DFT results

Hg3 S2 Te1 in Cc (ordered Cc structure) was studied in mBEEF (remark: doubtful: it includes the strain energy of another functional's geometry), where its E_form equals -0.2 eV/atom.

Al2 Cu3 Ta1 in P63/mmc was studied in DFT-r2SCAN, where its E_form equals -0.2 eV/atom.

Within DFT-PBEsol, Cu1 P2 Ti6 in P-62m is found to have an E_form of -0.8 eV/atom.

Ca1 I1 O6 Tl1 in P312 was studied in DFT-r2SCAN, where its E_form equals -1.3 eV/atom.

Ca2 O3 S3 Zr2 in Fmm2 was studied in DFT-PBEsol, where its E_form equals -2.5 eV/atom.

Within DFT-HSE06, Ba1 Ga2 Hg1 Zn1 in Imm2 is found to have an E_form of -0.4 eV/atom.

Hg1 La2 Rh3 in R-3m was studied in DFT-HSE06, where its E_form equals -0.7 eV/atom.

Within MS-PBEl, FePbGe in Pbcm (remark: doubtful: it includes the strain energy of another functional's geometry) is found to have an E_form of 0.2 eV/atom.

Within DFT-HSE06, ordered Hf0.25Ti0.75O2 in R-3m (remark: doubtful: it includes the strain energy of another functional's geometry) is found to have an E_form of -3.1 eV/atom.

Cs2 Ni1 Pd1 Se4 Tl2 in Pmm2 was studied in BLYP (remark: doubtful: it includes the strain energy of another functional's geometry), where its E_form equals -0.6 eV/atom.

Within MS2, Mg1 Nb2 O5 in Cmcm (remark: doubtful: it includes the strain energy of another functional's geometry) is found to have an E_form of -2.7 eV/atom.

Within r2SCAN+rVV10, C3H5F5NNb in Pna21 is found to have an E_form of -1.4 eV/atom.

P1 Si1 Te2 Ti2 in P-4m2 was studied in LAK (remark: doubtful: it includes the strain energy of another functional's geometry), where its E_form equals -0.6 eV/atom.

Ba1 Cu1 Mn1 S3 in P21/m was studied in DFT-PBEsol, where its E_form equals -1.0 eV/atom.

Co5 Fe2 in R-3m was studied in r2SCAN+rVV10 (remark: doubtful: it includes the strain energy of another functional's geometry), where its E_form equals 0.0 eV/atom.

Within DFT (LDA), Pt2 Se6 Ti1 in C2/m is found to have an E_form of -0.6 eV/atom.

Within DFT (LDA), Ni2 Pd3 Pt1 Si3 in Amm2 (remark: doubtful: it includes the strain energy of another functional's geometry) is found to have an E_form of -0.7 eV/atom.

Hf1 P4 V6 in P-6m2 was studied in DFT-r2SCAN, where its E_form equals -0.9 eV/atom.

Fe2 Mo1 S8 W1 in Imm2 was studied in rev-vdW-DF2, where its E_form equals -0.7 eV/atom.

Na2 Si1 Sr1 Te4 in I222 was studied in DFT-PBEsol, where its E_form equals -0.8 eV/atom.

Within DFT-PBEsol, B2 CuTi is found to have an E_form of -0.1 eV/atom. Experimentally, CuTi (P4/nmm) has a formation enthalpy of -22.2 kJ/mol (powder, calorimetry).

Ac2 Cl1 N1 O1 in P3m1 was studied in DFT-r2SCAN, where its E_form equals -2.7 eV/atom.

GaTlBi2 in Ama2 was studied in DFT-r2SCAN (remark: doubtful: it includes the strain energy of another functional's geometry), where its E_form equals 0.1 eV/atom.

Au2 Li1 Mg1 Sc8 Zn4 in P2/m was studied in N12 (remark: doubtful: it includes the strain energy of another functional's geometry), where its E_form equals -0.3 eV/atom.

Within mBEEF, W2Mo2CrC5 in Cm (remark: doubtful: it includes the strain energy of another functional's geometry) is found to have an E_form of 0.0 eV/atom.

Within DFT-PBEsol, C5 Hf2 Nb2 W1 in R3m is found to have an E_form of -0.6 eV/atom.

Within MS2, Cd2Hg3S3Se2 in R-3m (remark: doubtful: it includes the strain energy of another functional's geometry) is found to have an E_form of -0.2 eV/atom.

Within SevenNet-0 (machine-learned potential), Bi2 Li1 O6 Os1 in R3 is found to have an E_form of -1.3 eV/atom.

Ge4 Ir2 Pt1 in R-3m was studied in DFT-HSE06, where its E_form equals -0.4 eV/atom.

Hf2 S3 Se3 Zr1 in Cm was studied in rev-vdW-DF2, where its E_form equals -1.5 eV/atom.

Within r2SCAN+rVV10, Bi2 Cd1 O6 in P-31m (remark: doubtful: it includes the strain energy of another functional's geometry) is found to have an E_form of -1.0 eV/atom.

Gd1 O3 Ti1 in P63/mmc was studied in DFT-r2SCAN, where its E_form equals -3.4 eV/atom.